At the PET-OMAD-S+D3(BJ) (machine-learned potential) level, C8H12O4 in P-1, no. 2 shows a cell volume per atom of 7.7 A^3/atom. Experiment gives C8H12O4 (P-1) a volume of 8.54 Å³/atom (298 K, diffraction).

According to BEEF-vdW, Sr2Ca2Sb2S in I4/mmm has a conduction-band effective mass of 0.28 m_0.

According to GGA-PBEsol, Ta2W2Ir in I4/mmm has an E_form of -0.21 eV per atom.

At the PET-OMat-S (machine-learned potential) level, HfTiSn2Se2Te6 in P1, no. 1 (remark: doubtful: it includes the strain energy of another functional's geometry) shows an E_form of -0.48 eV per atom.

At the HSE06 hybrid DFT level, the Rh-Co-Pt-Al compound Rh2Co3PtAl2 in Pmmm, no. 47 shows a computed bandgap of 0.00 eV.

At the MACE-MPA-0 (machine-learned potential) level, Sc3PTe2 in C2/c, no. 15 shows a polycrystalline shear modulus in the Voigt-Reuss-Hill approximation of 40.84 GPa, a Hill Young's modulus EH of 101.7 GPa, a Hill-averaged Poisson ratio of 0.245, an aggregate compressional wave velocity VP of 4.918 km s⁻¹, a transverse acoustic velocity vT in polycrystalline form of 2.859 km s⁻¹ and an elastic-constant Debye temperature TD of 330.5 K.

According to GGA-PBEsol, the copper cobalt tin telluride CuCoSnTe4 in Imma, no. 74 has an elastic-constant Debye temperature TD of 207.7 K.

According to PBEsol+DMFT, the Ta-V-Ir compound TaVIr2 in I4/mmm, no. 139 has a largest paramagnetic-state d-shell local moment at long times of 0.571 μ_B, a maximum equal-time d-shell moment of 1.946 μ_B and a quasiparticle mass enhancement of 1.328.

At the HSE06 hybrid DFT level, tetragonal strontium titanate ((110) plane strained biaxially by +1.5%, remaining dimensions unchanged) shows a computed bandgap of 3.26 eV. Experimentally, unstrained SrTiO3 (perovskite, I4/mcm) has a band gap of 3.26 eV (single crystal, 3 K, optical absorption).

According to MN12-SX, 1T-hafnium diselenide (+3% [0001] uniaxial strain) has a computed min. direct gap of 2.294 eV and a hole eff. mass (directional harmonic avg.) of 0.295 m_0. Experimentally, unstrained HfSe2 (1T, P-3m1) has a smallest direct gap of 2.02 eV (reflectivity).

At the GGA-PBEsol level, the sodium lithium iridium hydride NaLi2IrH6 in P-3m1, no. 164 shows a bulk elastic modulus of 25 GPa.

According to GGA-PBEsol, B3 beryllium sulfide (-1% equibiaxial strain in (001)) has a conduction-band effective mass of 0.36 m_0.

According to HISS, the Ti-Sn compound Ti7Sn in I4/mmm, no. 139 has a net magnetization of 0.43 Bohr magnetons per atom.

According to r2SCAN meta-GGA, the scandium nickel gallium germanide Sc3NiGa3Ge2 in P-62m, no. 189 has a bulk elastic modulus of 101 GPa.

At the DFT-LDA level, the strontium aluminum hafnium oxide SrAl2HfO6 in R32, no. 155 shows a cell volume per atom of 9.9 A^3/atom.

According to HSE06+D3, niobium trisulfide-I in P-1, no. 2 (-0.8% equibiaxial strain in (001)) has a longest S bond length in the first coordination shell of 2.632 angstrom and an ε⊥ (normal to the (001) plane) of 0.499 %.